DFT results

When the (210) face of Ca<sub>2</sub>Au<sub>2</sub>Bi in P4/mbm, no. 127 is calculated with r2SCAN+rVV10, the surface energy σ is 0.9 J m⁻². We ran r2SCAN on MnGe in P4/mmm, no. 123 and found that its heat of formation is 0.0 eV atom⁻¹. When Ca<sub>3</sub>N<sub>2</sub> in C2/m, no. 12 is calculated with r2SCAN, the mass per unit volume is 2.88 g/cm³, the decomposition energy ΔE<sub>d</sub> (compound minus competing phases) is 39 meV atom⁻¹ and the cohesion energy is 4.09 eV atom⁻¹. In the lab, Ca3N2 (β, pseudohexagonal) shows a density of 2.67 g/cm³ (theoretical density). When Ag<sub>2</sub>O<sub>3</sub> in Fdd2, no. 43 is calculated with r2SCANh, the computed band gap is 1.5 eV. We ran r2SCAN on Mg<sub>6</sub>PdIn<sub>3</sub> in P2<sub>1</sub>/m, no. 11 and found that its magnetization M is 0.0 μB/atom. When ZrTi<sub>2</sub>Bi in Cmcm, no. 63 is calculated with r2SCAN, the mass per unit volume is 7.86 g/cm³, the decomposition energy ΔE<sub>d</sub> (compound minus competing phases) is -47 meV atom⁻¹, the cohesion energy is 4.65 eV atom⁻¹ and the DOS at the Fermi level is 0.53 per eV per atom. When BaCaAl<sub>4</sub>O<sub>8</sub> in Imm2, no. 44 is calculated with HSE06, the cell volume per atom is 13 Å3/atom. We ran HSE06 on Sc<sub>6</sub>CN<sub>2</sub> in C2/m, no. 12 and found that its computed band gap is 0.0 eV. When the (312) face of Zn<sub>4</sub>BeS<sub>5</sub> in I-4, no. 82 is calculated with r2SCAN, the surface energy σ is 0.6 J m⁻². When the neutral Li vacancy in Li<sub>3</sub>MnO<sub>3</sub> in P4<sub>2</sub>/mnm, no. 136 (in the lithium-rich limit) is calculated with r2SCAN, the E<sub>form</sub> is 3.9 eV. When the (111) face of L12 FePd<sub>3</sub> in Pm-3m, no. 221 is calculated with BEEF-vdW, on RPBE's structures, the adsorption energy ΔE_H calculated with the BEEF-vdW functional is -0.21 eV, the adsorption energy ΔE_O calculated with the BEEF-vdW functional is 0.62 eV and the BEEF-vdW adsorption energy of H relative to that of O is -0.83 eV. When the (311) face of Na<sub>6</sub>CoF<sub>8</sub> in Fm-3m, no. 225 is calculated with r2SCAN (remark: may be polar), the surface energy σ is 0.7 J m⁻². When NaBa3Ir2O9 in P63/mmc is calculated with r2SCAN, the cell volume per atom is 14 Å3/atom. In the lab, it shows a volume of 14.50 Å³/atom (diffraction). When the (102) face of CuAlSeS in I2<sub>1</sub>2<sub>1</sub>2<sub>1</sub>, no. 24 is calculated with r2SCAN+rVV10, the surface energy σ is 0.7 J m⁻². We ran r2SCAN+U on CuNbO<sub>3</sub> in R3c, no. 161 and found that its mass per unit volume is 6.08 g/cm³ and its decomposition energy ΔE<sub>d</sub> (compound minus competing phases) is 53 meV atom⁻¹. We ran r2SCAN on Hf<sub>6</sub>AlN in R-3, no. 148 and found that its cell volume per atom is 19 Å3/atom. When the (131) face of ScIn<sub>2</sub> in Cmmm, no. 65 is calculated with RPBE, the E<sub>ad</sub> of H using RPBE is -0.45 eV, the RPBE-calculated adsorption energy E<sub>ads</sub> for OH is -1.59 eV and the relative adsorption energy E<sub>ad</sub>(H) − E<sub>ad</sub>(OH) at the RPBE level is 1.13 eV. When Sc<sub>2</sub>Co<sub>21</sub>B<sub>6</sub> in Fm-3m, no. 225 is calculated with r2SCAN, the mass per unit volume is 7.93 g/cm³, the decomposition energy ΔE<sub>d</sub> (compound minus competing phases) is 43 meV atom⁻¹, the cohesion energy is 5.17 eV atom⁻¹ and the DOS at the Fermi level is 0.85 per eV per atom. When the (121) face of Mn<sub>2</sub>Ga<sub>3</sub> in P4/m, no. 83 is calculated with r2SCAN (remark: on (121), O next to Ga and Mn, H to Mn), the energy of dissociatively adsorbed H<sub>2</sub>O with adjacent fragments, using the r²SCAN functional is -0.61 eV. When MgGa<sub>2</sub>SiN<sub>4</sub> in I-42m, no. 121 is calculated with HSE06, the cell volume per atom is 11 Å3/atom. We ran r2SCAN on the (112) face of TiV<sub>2</sub>Mo in Immm, no. 71 and found that its workfunction is 4.5 eV. When LiCu<sub>2</sub>P<sub>2</sub> in I4/mmm, no. 139 is calculated with r2SCAN, the heat of formation is -0.4 eV atom⁻¹. We ran r2SCAN on Ba<sub>8</sub>SrAu<sub>4</sub>ReO<sub>16</sub> in Pm, no. 6 and found that its cell volume per atom is 19 Å3/atom. We ran r2SCAN+rVV10 on La16TiCu15Sb32 in I-42m and found that its magnetization M is 0.0 μB/atom.